{"formula": "Tl4TiO4", "sg": "I-4", "xc": "r²SCAN+rVV10", "binding energy of a hydrogen-like acceptor [meV]": 63.0, "orbital radius of a hydrogen-like acceptor [Å]": 6.1, "binding energy of a hydrogen-like donor [meV]": 22.8, "orbital radius of a hydrogen-like donor [Å]": 16.6, "static permittivity that screens a point charge": 19.0}
{"formula": "aluminum(I) oxide", "sg": "P-3m1", "case": "(0001) face", "xc": "r²SCAN+rVV10", "surface energy [J/m2]": 0.94}
{"formula": "CdBeSe2", "sg": "I-42d", "xc": "r²SCAN+rVV10, without spin-orbit coupling, averaged at 300 K, over all directions", "mean hole mass [mₑ]": 0.68}
{"formula": "Be3SeS2", "sg": "Pmn21", "case": "H_i defect", "xc": "r²SCAN, against HSE06's band edges", "defect's donor level, below the conduction-band bottom [eV]": 1.77, "defect's acceptor level, above the valence-band top [eV]": 1.37, "defect's deepest level, from the nearer band edge [eV]": 1.37, "formation energy of interstitial H⁺ at the valence-band top [eV]": 1.39}
{"formula": "Y7CdGa16", "sg": "P6/mmm", "case": "(11-22) face", "xc": "r²SCAN", "work function [eV]": 3.94}
{"formula": "Cu2ZnSiTe4", "sg": "Pmn21", "xc": "r²SCAN+rVV10", "bulk modulus [GPa]": 59}
{"formula": "BiNb3O10", "sg": "P-1", "xc": "HSE", "computed band gap [eV]": 1.99}
{"formula": "Mg2Cd3Se5", "sg": "I-4m2", "case": "H_i defect", "xc": "r²SCAN+rVV10, against HSE06's band edges", "defect's deepest level, from the nearer band edge [eV]": 0.60, "defect's donor level, below the conduction-band bottom [eV]": 0.60, "defect's acceptor level, above the valence-band top [eV]": 1.66, "formation energy of interstitial H⁺ at the valence-band top [eV]": 0.46}
{"formula": "KSi2As2", "sg": "Immm", "xc": "r²SCAN+rVV10", "density [g/cm³]": 3.01, "energy above competing phases [meV/atom]": 8, "cohesive energy [eV/atom]": 3.70}
{"formula": "LiCuAl2", "sg": "F-43m", "case": "(311) face", "xc": "GGA-PBEsol", "surface energy [J/m2]": 0.89}
{"formula": "TlIn7N8", "sg": "P3m1", "xc": "r²SCAN+rVV10", "density [g/cm³]": 7.41, "energy above competing phases [meV/atom]": 106, "cohesive energy [eV/atom]": 3.73}
{"formula": "Rb2LaTi2O6F", "sg": "I4/mmm", "xc": "HSE", "computed band gap [eV]": 4.00}
{"formula": "Na2(NH3)2Te", "sg": "C2/m", "case": "(001) surface", "xc": "r²SCAN+rVV10", "semilocal ionisation energy [eV]": 3.35, "semilocal electron affinity [eV]": 1.04}
{"formula": "Bi2Se3", "sg": "P-3c1", "xc": "rev-vdW-DF2", "computed band gap [eV]": 0.44, "experiment": "Bi2Se3 (tetradymite, R-3m): band gap 0.27 eV (298 K)"}
{"formula": "tantalum diselenide", "sg": "Ama2", "xc": "r²SCAN+D4", "remark": "without spin-orbit coupling", "computed band gap [eV]": 0.12, "experiment": "TaSe2 (P63/mmc): band gap 0 eV (a metal, no gap)"}
{"formula": "Sr2FeTiO6", "sg": "I4/m", "case": "(211) face", "xc": "r²SCAN", "ionization energy [eV]": 5.39}